Simulation summary

formula & symmetry & system & expt. & theory & remark & result \\
\hline
B1 ScN & - & biaxial ε$_{∥}$ = +0.5%, (001) plane & unstrained ScN (Fm-3m): volume 10.94 Å³/atom (diffraction) & GGA-PBEsol & - & atomic volume 11 Å3/atom \\
Cs$_{2}$LaYO$_{4}$ & P2/m, No. 10 & - & - & SevenNet-0+D3(BJ) (machine-learned potential) & - & atomic volume 20 Å3/atom \\
TiRu$_{3}$Al$_{5}$ & Imm2, No. 44 & - & - & SevenNet-l3i5 (machine-learned potential) & - & frequency of the lowest Γ-point optical mode (negative values denote imaginary frequencies) 64.91 cm⁻¹ \\
CoPd$_{5}$ & P$\bar{6}$m2, No. 187 & - & - & EAM (force field) & - & atomic volume 14 Å3/atom \\
CsAlTe2 & C2/c & - & - & AM05 & - & atomic volume 42 Å3/atom \\
Ba$_{2}$CdP$_{2}$ & Cmc2$_{1}$, No. 36 & - & - & PET-MAD-S 1.6 (machine-learned potential) & - & bulk modulus B 42 GPa \\
Zr3PtNiZnAl3 & P-6 & - & - & GGA-PBEsol & - & elastic constant C$_{33}$ 189.0 GPa; elastic constant C$_{44}$ 106.7 GPa; Poisson's ratio from the Hill-averaged bulk and shear moduli 0.285; longitudinal wave speed c$_{L}$ in a polycrystal 5.654 km s⁻¹; transverse sound velocity v$_{t}$ of the polycrystalline aggregate 3.102 km s⁻¹; elastic Debye temperature θ$_{D}$ 403.0 K \\
CsRb$_{3}$P$_{2}$Cl$_{10}$ & Pmm2, No. 25 & - & - & PET-MAD-S 1.6 (machine-learned potential) & - & bulk modulus B 13 GPa \\
Au$_{2}$SnBi & Cm, No. 8 & - & - & r²SCAN & - & density 12.27 g/cm^3; avg. NN distance r$_{NN}$ 2.839 angstrom; lattice parameter along the a axis 11.19 angstrom; unit-cell edge length b 8.965 angstrom; c 9.591 angstrom; β (conventional cell) 125.6 deg \\
Ga$_{4}$N$_{2}$PAs & Pmm2, No. 25 & - & - & HSE06+D3(BJ) & doubtful & calculated bandgap 0.3 eV \\
Mg$_{2}$ZrRu$_{4}$Ge & P4/mmm, No. 123 & - & - & GGA-PBEsol & - & calculated bandgap 0.0 eV \\
Ti$_{2}$Ni$_{4}$SnGa & P4/mmm, No. 123 & - & - & r²SCAN & - & formation energy from the elements -0.3 eV/atom \\